Computed values

- (110) AgCdVO4 surface (Pnma): r²SCAN surface energy γ 0.68 J/m^2
- ordered Ge0.5Si0.5O2 (C2): r²SCAN volume 13.0 Å³ per atom
- Ba3TiO5 (P4/ncc): HSE06 calculated energy gap 4.53 eV
- (111) Ti3Al surface (I4/mmm): r²SCAN surface energy γ 2.12 J/m^2
- KMn2(PO4)3 (R-3): r²SCAN+U maximum local moment m_max 2.64 Bohr magnetons, volume magnetization μ_0M 0.00 T, energy by which FM order is favored over the best competing order -3 meV per magnetic atom
- PbLa2O4 (R-3m), (01-15) surface: r²SCAN surface energy γ 0.53 J/m^2
- CaTh4(AsO4)6 (P1): r²SCAN G-modulus 38 GPa, modulus of elasticity 93 GPa
- GaB2N3 (Cmc21): HSE06 volume 7.5 Å³ per atom
- NiAs-type MgTe (P63/mmc): HSE06 calculated E_g (direct) 2.75 eV, calculated E_g (with SOC) 1.24 eV, crystal density 4.83 g/cm^3, energy relative to competing phases 51 meV/atom; vs expt.: MgTe (F-43m): band gap 3.5 eV (quoted in the Experimental column of Table 1); MgTe (phase not stated): band gap 3.49 eV; MgTe (wurtzite, P63mc): density 3.85 g/cm³
- (10-1) Mg11InSe8S4 surface (P1): r²SCAN (remark: perhaps lowered by a distortion) surface energy γ 0.74 J/m^2
- AgSbO3 (Pmma): SCAN crystal density 7.07 g/cm^3
- Ti13Nb4O4N15 (P-3m1): r²SCAN net magnetic moment μ 0.00 μB per atom